Calculated properties

formula	space group	system	experimental value	method	remark	result
hexagonal SnMoSe4	P-6m2, no. 187	biaxially strained by -3% in the (0001) plane	-	DFT-LDA	-	average DOS within approximately ±0.2 eV of the Fermi level 0.420 states/eV per atom
rhombohedral InGaPAs	R3m, no. 160	biaxially strained by -1% in the (0001) plane	-	HSE06@PBE	-	computed VBM–CBM gap 0.84 eV
WSSe	-	sheet, +2% biaxial strain in its plane	-	r²SCAN+SOC	-	E_strain 12.36 meV per atom; avg. in-plane σ2D (tension > 0) 3.194 N/m
CoPt	P63/mmc	-	-	GGA-PBEsol	without LO-TO splitting	maximum zone-center phonon frequency (no LO-TO splitting) 254 cm-1
cubic AsTe	Fm-3m, no. 225	biaxially strained by +1% in the (001) plane	-	GGA-PBEsol	-	average DOS within approximately ±0.2 eV of the Fermi level 0.534 states/eV per atom; ⟨vF⟩ 14.86 10⁵ m/s; E_strain 2.506 meV per atom; average in-plane stress (σxx + σyy)/2 (tensile > 0) 1.650 GPa
orthorhombic GeVCSn	Pmm2, no. 25	-	-	GGA-PBEsol	-	computed VBM–CBM gap 0.00 eV
GeScSbSe4	-	ultrathin sheet	-	DFT-LDA	-	computed VBM–CBM gap 0.66 eV
cubic Mg7Ta	Fm-3m, no. 225	-	-	GGA-PBE	-	volume 21.1 Å³ per atom
ScSn3Si4	Pm-3m	+1.5% biaxial strain in the (001) plane	-	DFT-LDA	-	average DOS within approximately ±0.2 eV of the Fermi level 0.610 states/eV per atom
YAlGe	I41md	on the lattice of LaAlGe	-	GGA-PBE	-	average DOS within approximately ±0.2 eV of the Fermi level 0.254 states/eV per atom
m-Ni4B3	-	biaxially strained by -2% in the (100) plane	-	GGA-PBE	-	average DOS within approximately ±0.4 eV of the Fermi level 0.448 states/eV per atom; E_strain 7.820 meV per atom; average in-plane stress (σxx + σyy)/2 (tensile > 0) -7.602 GPa
monoclinic LaScSi2O7	C2, no. 5	biaxially strained by +0.8% in the (010) plane	-	GGA-PBEsol	-	harmonic average of the effective mass of holes over crystal directions 2.362 m_e
tetragonal TbCoIrGe2	P4/nmm, no. 129	-	-	GGA-PBE	-	formation energy -0.62 eV atom⁻¹
rhombohedral Al2InGaSe6	R3, no. 146	-	-	SevenNet-0+D3(BJ) (machine-learned potential)	-	volume 21.9 Å³ per atom
LaOBiS2	-	ultrathin sheet, in-plane εxx = εyy = +0.8%	-	revPBE+D3(BJ)	-	EA 4.25 eV
trigonal MgCdZn2Se4	P3m1, no. 156	-	-	HSE06@PBE	-	computed VBM–CBM gap 1.75 eV
14H-silicon carbide	-	biaxially strained by -0.8% in the (0001) plane	unstrained SiC (phase not stated): hole mass = 1 m_e	GGA-PBEsol	-	harmonic average of the effective mass of holes over crystal directions 0.745 m_e; E_strain 2.911 meV per atom; average in-plane stress (σxx + σyy)/2 (tensile > 0) -4.929 GPa
orthorhombic W2MoSi6	C222, no. 21	under uniaxial strain of +0.75% in the [100] direction	-	PET-OMAD-S (machine-learned potential)	-	volume 13.3 Å³ per atom
rhombohedral SnSb2S2Te2	R3m, no. 160	biaxially strained by -1.2% in the (0001) plane	-	rev-vdW-DF2	-	unit-cell edge length a 4.111 angstrom; length of lattice vector c 39.76 angstrom; crystal density 5.835 g/cm^3; average nearest-neighbor distance ⟨dNN⟩ 2.859 angstrom; minimum first-shell coordination distance d_min of S 2.726 angstrom; longest S bond length in the first coordination shell 3.144 angstrom
orthorhombic Hf2Au3Al3	Amm2, no. 38	-	-	LAK	-	average DOS within approximately ±0.2 eV of the Fermi level 0.409 states/eV per atom
rhombohedral InAlO3	R3, no. 146	biaxially strained by +2.25% in the (0001) plane	-	GGA-PBE	-	me* 0.26 m_e
orthorhombic K4ZnP2	C222_1, no. 20	-	-	r²SCAN	-	unit-cell edge length a 5.695 angstrom; lattice constant b 9.763 angstrom; length of lattice vector c 15.80 angstrom; crystal density 2.145 g/cm^3; average nearest-neighbor distance ⟨dNN⟩ 2.846 angstrom; minimum first-shell coordination distance d_min of Zn 2.189 angstrom
hexagonal tungsten phosphide	P-6m2, no. 187	-	WP (Pnma): volume = 14.39 Å³/atom (diffraction)	GGA-PBEsol	-	volume 14.3 Å³ per atom
tetragonal RbCuO	I4/mmm, no. 139	initial space group I4/mmm	volume = 22.04 Å³/atom (diffraction)	revPBE+D3(BJ)	-	volume 21.4 Å³ per atom
rhombohedral MnAl2B6	R-3m, no. 166	-	-	DFT-LDA	doubtful: it includes the strain energy of another functional's geometry	formation energy -0.12 eV atom⁻¹
CrAuZn2	P4/mmm	-	-	LDA (VWN)	not the ground state	magnetic moment 0.77 μ_B/atom
monoclinic Ga3AlP3As	Cm, no. 8	biaxially strained by +0.8% in the (001) plane	-	GFN1-xTB (tight binding)	-	E_strain 0.869 meV per atom; average in-plane stress (σxx + σyy)/2 (tensile > 0) 0.772 GPa
tetragonal Ge5Sn	I-4m2, no. 119	-	-	GGA-PBEsol	-	average DOS within approximately ±0.2 eV of the Fermi level 0.068 states/eV per atom
hexagonal ordered W0.5Mo0.5Te2	P-6m2, no. 187	-	-	PBEsol0	-	computed minimum direct band gap 2.101 eV
tetragonal ordered In0.875Al0.125P	P-42m, no. 111	-	-	GGA-PBE	-	formation energy -0.28 eV atom⁻¹
YScAl2O6	P-3m1	-1.2% biaxial strain in the (10-10) plane	-	r²SCAN	-	computed VBM–CBM gap 4.72 eV
rock-salt titanium nitride	-	-	C44 = 163 GPa (cubic), Poisson's ratio = 0.25, longitudinal speed of sound = 9.4 km/s (Brillouin scattering), transverse speed of sound = 5.72 km/s (Brillouin scattering), Debye temperature = 650 K	AM05	-	elastic stiffness constant C44 170.3 GPa; Poisson's ratio from the Hill-averaged bulk and shear moduli 0.226; longitudinal wave speed cL in a polycrystal 10.13 km/s; vt (polycrystal) 6.025 km/s; Debye temperature ΘD from the average sound velocity 945.3 K